First-principles data

hybrid DFT (HSE06) predicts that calcite-type FeBO3 [R-3c] has a calculated minimum direct energy gap of 3.72 eV.
r²SCAN+rVV10 predicts that Ni [Fm-3m] (no spin) has an enthalpy of formation of 0.12 eV/atom.
DFT (r2SCAN) predicts that a (121)-oriented NaTmGeO4 surface [Pnma, #62] has a γ_surf of 1.19 J m-2.
DFT (r2SCAN) gives BaZn2O3 [Pna21] an enthalpy of formation of -2.05 eV/atom.
In experiments on V2O3 (karelianite, R-3c), the bulk modulus is 175 GPa (isothermal, high-pressure XRD). r²SCAN+U predicts that V2O3 [Ibca, #73] has an incompressibility of 213 GPa.
DFT (r2SCAN) predicts that the (20-1) surface of Sr2CaSn2N2 [P21/m] has a γ_surf of 0.61 J m-2.
derived from first-order quasi-harmonic phonons in HSE06 (with r²SCAN's k-mesh correction) predicts that ZnAl2GeN4 [I-42m, #121] has a HSE06-calculated strength of the thermoelastic relaxation at 300 K of 2.57 parts per thousand.
DFT (r2SCAN) gives Sr2CoAl8 [P4/mmm, #123] a net magnetization of 0.00 μB/atom.
DFT (r2SCAN) predicts that TiTaN2 [R-3m, #166] has a calculated density of 10.58 g/cm^3, an energy relative to competing phases of 157 meV per atom, a cohesion energy of 7.05 eV/atom and a density of states at the Fermi energy of 0.41 per eV per atom.
hybrid DFT (HSE06) gives TlY2CuS4 [Cmcm, #63] (wavelength: 225) an index of refraction at λ = 225 nm (HSE06) of 2.76 and a HSE06 birefringence at 225 nm of 0.341.
Boltzmann equation in r²SCAN+U+rVV10 gives CaVSi2O6 [C2/c, #15] a relative contribution of phonon coherences to the lattice thermal conductivity at 300 K (BTE, r2SCAN+U) of 6.00 % and an average frequency-normalised phonon broadening at 300 K from r2SCAN+U Boltzmann transport calculations of 1.20 %.
DFT (r2SCAN) gives ErFeIr [Imma, #74] a cell volume per atom of 16.9 Å3/atom.
Experiment gives ZrPdSn (F-43m) a density of 8.32 g/cm³ (AgAsMg type, powder, X-ray density). DFT (r2SCAN) predicts that ZrPdSn [F-43m] has a calculated density of 8.18 g/cm^3, an energy relative to competing phases of -164 meV per atom and a cohesion energy of 5.21 eV/atom.
strained cells' stresses (r²SCAN+D4) predicts that tellurobismuthite (Bi2Te3) has a longitudinal (P-wave) modulus fed into AMSET of 49 GPa.
an optimally tuned hybrid with spin-orbit coupling predicts that Y2ZrO5 [Pnma, #62] has a calculated energy gap of 5.30 eV.
DFT (r2SCAN) predicts that a (131)-oriented SrMg4Ga2 surface [Cmmm, #65] has a γ_surf of 0.75 J m-2.
DFT (r2SCAN) predicts that ThNiAl [P-62m, #189] has a λ⟨ω²⟩ of 85.6 meV² and an ω_log (r2SCAN) of 11.8 meV.
DFT (r2SCAN) predicts that TaGaAl2 [I4/mmm, #139] has a calculated density of 8.09 g/cm^3, an energy relative to competing phases of -18 meV per atom, a cohesion energy of 4.84 eV/atom and a density of states at the Fermi energy of 0.13 per eV per atom.
hybrid DFT (HSE06) gives ErBiO3 [R3c] (remark: 4f levels left out) a calculated minimum direct energy gap of 4.67 eV.
Measurements on Na2MgSn (P63/mmc) find a volume of 27.85 Å³/atom (293 K, diffraction). DFT (r2SCAN) predicts that Na2MgSn [P63/mmc, #194] has a cell volume per atom of 27.6 Å3/atom.
DFT (r2SCAN) gives Cr3AlC2 [P-6m2, #187] an elastic shear modulus of 105 GPa and a modulus of elasticity of 256 GPa.
In experiments on HfO2 (PbCl2 type, Pnma), the bulk modulus is 340 GPa. r²SCAN+rVV10 predicts that HfO2 [Pbcn] has an incompressibility of 186 GPa.
DFT (r2SCAN) predicts that a (0001)-oriented MgPd2Sn2 surface [P-3m1, #164] has a vacuum work function of 4.70 eV.
r²SCAN+rVV10 predicts that MgPd2 [Cmcm, #63] has an elastic shear modulus of 46 GPa and a modulus of elasticity of 125 GPa.
r²SCAN, for the best-conducting or the mean polarisation gives Sc3Sn7 [Cmmm, #65] a lowest plasmon energy for the most conductive or the average polarisation of 14.23 eV.
DFT (r2SCAN) gives Y2SCl2 [R-3m, #166] a superconducting gap variation across the Fermi surface (r2SCAN, SOC-corrected where applicable) of 71 %, a London magnetic penetration depth of the defect-free crystal (r2SCAN plus any SOC correction) of 81 nm, a clean-limit coherence length (r2SCAN, with any SOC correction) of 115 nm, a r2SCAN λ⟨ω²⟩ with spin-orbit correction where applied of 169 meV² and an ω_log (r2SCAN, with any SOC correction) of 11.3 meV.
hybrid DFT (HSE06) predicts that Ti2GeO6 [P-31m, #162] has a calculated energy gap of 2.80 eV.
r²SCAN with independent particles and HSE06's gap, at long wavelengths predicts that Ag2CdSiTe3S [P1, #1] has an IPA birefringence Δn(0) in the static limit of 0.099 and a zero-frequency IPA refractive index n(0) of 2.79.
r²SCAN+U predicts that Cu2Nb2O7 [C2/c, #15] has an enthalpy of formation of -2.12 eV/atom.
DFT (r2SCAN) gives ScMn2B4 [Immm, #71] a largest site-resolved magnetic moment of 2.55 μB, a J_s of 0.00 T, a modulus of the electron spin polarization P(E_F) of 0.00 % and a lowest energy among non-FM spin configurations, referenced to FM of -14 meV per magnetic atom.
r²SCAN+U gives GaVO4 [Cmcm, #63] a net magnetization of 0.00 μB/atom.
DFT (r2SCAN) predicts that Zr4RhAg [P4/mmm, #123] has a calculated density of 7.83 g/cm^3, an energy relative to competing phases of -3 meV per atom, a cohesion energy of 5.53 eV/atom and a density of states at the Fermi energy of 0.60 per eV per atom.